Computed values

1. strontium oxyapatite (Sr<sub>10</sub>O(PO<sub>4</sub>)<sub>6</sub>): hybrid DFT (HSE06) mean atomic volume 14.8 Å^3/atom
2. C<sub>2</sub>SO<sub>4</sub>F<sub>4</sub> in P2<sub>1</sub>/c: r²SCAN+rVV10 mean atomic volume 12.8 Å^3/atom [measured: volume 13.80 Å³/atom (150 K, diffraction)]
3. Na<sub>2</sub>MnGeO<sub>4</sub> in Pc: r²SCAN+U mean atomic volume 13.9 Å^3/atom
4. ScSiSe<sub>3</sub> in P-31m: DFT (r2SCAN) mean atomic volume 25.6 Å^3/atom
5. NaTiTaSi2O8(SO4) in Cc: DFT (r2SCAN) mean atomic volume 13.5 Å^3/atom
6. Bi<sub>4</sub>Sb<sub>2</sub>Se<sub>3</sub> in P-3m1: rev-vdW-DF2 mean atomic volume 30.3 Å^3/atom
7. KCeS2 in R-3m: DFT (r2SCAN) mean atomic volume 28.5 Å^3/atom
8. In<sub>4</sub>Se in I4/m: r²SCAN+rVV10 mean atomic volume 25.4 Å^3/atom
9. platinum silicide in P4/nmm: DFT (r2SCAN) mean atomic volume 14.5 Å^3/atom [measured: PtSi (Pnma): volume 14.95 Å³/atom (diffraction)]
10. Si<sub>4</sub>AsTe<sub>5</sub> in Immm: r²SCAN+rVV10 mean atomic volume 23.9 Å^3/atom
11. BiSb<sub>7</sub>Te<sub>12</sub> in C2/m: r²SCAN+D4 mean atomic volume 33.4 Å^3/atom
12. C40 tantalum disilicide: DFT (r2SCAN) mean atomic volume 14.4 Å^3/atom [measured: volume 14.47 Å³/atom (diffraction)]
13. Au<sub>31</sub>GaS<sub>16</sub> in R-3m, spin-restricted: B3LYP mean atomic volume 26.7 Å^3/atom
14. BiScS<sub>3</sub> in R3c: r²SCAN+rVV10 mean atomic volume 23.7 Å^3/atom
15. Cr5S8 in C2/m: DFT (r2SCAN) mean atomic volume 17.4 Å^3/atom
16. Lu2NiAg in P4/mmm: DFT (r2SCAN) mean atomic volume 19.9 Å^3/atom
17. DyCoB in P4/nmm: r²SCAN+rVV10 mean atomic volume 15.4 Å^3/atom
18. Fe3AuN in Pm-3m, no. 221: DFT (r2SCAN) mean atomic volume 11.7 Å^3/atom
19. Sn16O31Se in Fmm2: r²SCANh mean atomic volume 12.3 Å^3/atom
20. Ag<sub>2</sub>CdSiSe<sub>2</sub>S<sub>2</sub> in Pc: DFT (r2SCAN) mean atomic volume 24.0 Å^3/atom
21. Ca2SeS in P-4m2: r²SCAN+rVV10 mean atomic volume 32.7 Å^3/atom
22. ordered Hg<sub>0.75</sub>Zn<sub>0.25</sub>S in I-42m: r²SCAN+rVV10 mean atomic volume 23.8 Å^3/atom
23. Cu<sub>2</sub>AuInBi<sub>2</sub> in Cmcm: r²SCAN+rVV10 mean atomic volume 21.6 Å^3/atom
24. cobalt metasilicate in Pbca: DFT (r2SCAN) mean atomic volume 10.6 Å^3/atom [measured: volume 10.62 Å³/atom (diffraction)]
25. Mn<sub>2</sub>Co<sub>3</sub>Ge in P-3m1: DFT (r2SCAN) mean atomic volume 11.5 Å^3/atom
26. ordered Ba<sub>0.5</sub>Ca<sub>0.5</sub>V<sub>2</sub>N<sub>4</sub> in P-31m: DFT (r2SCAN) mean atomic volume 13.9 Å^3/atom
27. GeSb4Se4 in P-3m1: r²SCAN+rVV10 mean atomic volume 27.2 Å^3/atom
28. Ba<sub>2</sub>DyV<sub>3</sub>O<sub>11</sub> in P2<sub>1</sub>/c: DFT (r2SCAN) mean atomic volume 15.1 Å^3/atom
29. Cu<sub>3</sub>Ag in P4/nmm: BEEF-vdW mean atomic volume 14.0 Å^3/atom
30. PrAu2Si2 in I4/mmm: DFT (r2SCAN) mean atomic volume 19.2 Å^3/atom [measured: volume 18.87 Å³/atom (diffraction)]
31. Sb<sub>3</sub>Se<sub>4</sub> in R-3m: r²SCAN+rVV10 mean atomic volume 27.1 Å^3/atom
32. NbH in Cccm: DFT (r2SCAN) mean atomic volume 10.4 Å^3/atom